First-principles data

According to HSE06, MgPb₃Sn₂Se₆ in P3m1, No. 156 (+1% [11-20] uniaxial strain) has a calculated VBM–CBM gap of 0.34 eV. At the HSE06+D3(BJ) level, CaZnAsI in R-3m, No. 166 (sheared by +1.8% between the [1-100] and [0001] axes) shows a calculated VBM–CBM gap of 1.54 eV. At the HSE06 level, BeHg₆Te₇ in R3, No. 146 shows a calculated VBM–CBM gap of 0.46 eV. According to LDA, Pb₄CdS₅ in Immm, No. 71 (fixed Pb₄CdSe₅ cell) has a calculated VBM–CBM gap of 0.71 eV. At the HSEsol level, krypton (Kr) in Im-3m, No. 229 shows a calculated VBM–CBM gap of 8.62 eV. In experiments on Kr (Fm-3m), the band gap is 11.59 eV. At the HSE06 level, Y₂Sc₂O in P4/mmm, No. 123 (at a pressure of 8 GPa) shows a calculated VBM–CBM gap of 0.00 eV. According to HSE06+D3(BJ), Hf₂NbSnS₈ in P2/m, No. 10 (+2% [001] uniaxial strain) has a calculated VBM–CBM gap of 0.00 eV. At the HSE06 level, Ti₂ZnGa₃ in Cmmm, No. 65 (-1.5% [100] uniaxial strain) shows a calculated VBM–CBM gap of 0.00 eV. According to HSE06, Ti₁₂CO₃N₂ in Cmm2, No. 35 (at a pressure of 5 GPa) has a calculated VBM–CBM gap of 0.00 eV. At the M05-2X level, SnPtSe₄ in C2/m, No. 12 shows a calculated VBM–CBM gap of 2.98 eV. At the PBEsol level, AlIn in Amm2 shows a calculated VBM–CBM gap of 0.00 eV. According to HSEsol, NaBi2TaO6 in R3 (R3 order with 29% unlike pairs) has a calculated VBM–CBM gap of 3.53 eV. According to PBEsol+D3(BJ), KAlSeTe in I2₁2₁2₁, No. 24 has a calculated VBM–CBM gap of 2.39 eV. According to PBEsol, CeMn₃B₂ in P6/mmm, No. 191 has a calculated VBM–CBM gap of 0.00 eV. At the HSE06 level, InAl₇As₇P in Cm, No. 8 (at a pressure of 8 GPa) shows a calculated VBM–CBM gap of 1.82 eV. At the LDA level, Mg₃IrO₆ in R-3, No. 148 ((0001) biaxial strain, ε = +2%) shows a calculated VBM–CBM gap of 0.00 eV. According to BEEF-vdW, ZrRh4Ga3 in R-3m (+2% biaxial strain in the (0001) plane) has a calculated VBM–CBM gap of 0.00 eV. At the HSE06+D3(BJ) level, C₂₃H₆F₁₀O₂S₂ in P-1, No. 2 (at a pressure of 1 GPa) shows a calculated VBM–CBM gap of 1.86 eV. According to HSE06, Pb₄Si₇C in P3m1, No. 156 has a calculated VBM–CBM gap of 0.00 eV. According to r2SCANh, germanium disulphide (GeS₂) in P2₁/c, No. 14 (fixed SiS₂ cell) has a calculated VBM–CBM gap of 3.35 eV. Measurements on unstrained GeS2 (amorphous) find an optical gap of 3.07 eV (298 K, Tauc gap). At the PBEsol level, Ca₂IrNi₃P₄ in P-4m2, No. 115 (at a pressure of 16 GPa) shows a calculated VBM–CBM gap of 0.00 eV. According to HSE06, NbMo₃Co₃ in P-6m2, No. 187 (uniaxial strain ∥ [11-20]: -2.25%, transverse dimensions constant) has a calculated VBM–CBM gap of 0.00 eV. At the vdW-DF level, Mg4Bi2O in I4/mmm shows a calculated VBM–CBM gap of 0.00 eV. According to GW (G0W0 from r2SCAN), Pb3Si3N8 in P-6 (+1.6% biaxial strain in the (0001) plane, other dimensions held) has a calculated VBM–CBM gap of 0.87 eV.